Computed values

Crystal & Symmetry & Method & Formation energy per atom [eV atom⁻¹] & experimental value \\
\hline
V$_2$Ni$_5$Ru & Pbam & r²SCAN & -0.2 & - \\
CsLi$_2$TaSe$_4$ & Ama2 & r²SCAN+rVV10 & -1.3 & - \\
SrMg$_2$ & Fd$\bar{3}$m & r²SCAN & -0.1 & SrMg2 (P63/mmc): formation enthalpy -21.4 kJ/mol \\
Ta$_6$NbPt & Amm2 & r²SCAN & -0.2 & - \\
TaNbNiP & P21/m & r²SCAN & -0.8 & - \\
BaCaAu$_4$In$_2$ & R$\bar{3}$m & r²SCAN & -0.6 & - \\
BaAlF$_6$ & R$\bar{3}$m & r²SCAN & -3.5 & - \\
Sr$_3$GaSb$_3$ & P2$_1$/c & r²SCAN+rVV10 & -1.1 & - \\
Ba3Ge2As4 & C2/c & r²SCAN+rVV10 & -1.0 & - \\
Pd$_{12}$Cu$_6$Te & R$\bar{3}$ & r²SCAN & -0.1 & - \\
CsK2TlBr6 & R3 & r²SCAN+rVV10 & -1.4 & - \\
ZnCo$_3$O$_7$ & R$\bar{3}$ & r²SCAN+U & -1.0 & - \\
Mn$_2$NiPtSb$_2$ & R3m & r²SCAN & -0.5 & - \\
Cs$_2$AuBr$_7$ & I4/mmm & r²SCAN+rVV10 & -1.0 & - \\
Ge11Si18P3 & P1 & r²SCAN & 0.1 & - \\
Li$_3$CoFeO$_5$ & C2/m & r²SCAN+U & -1.8 & - \\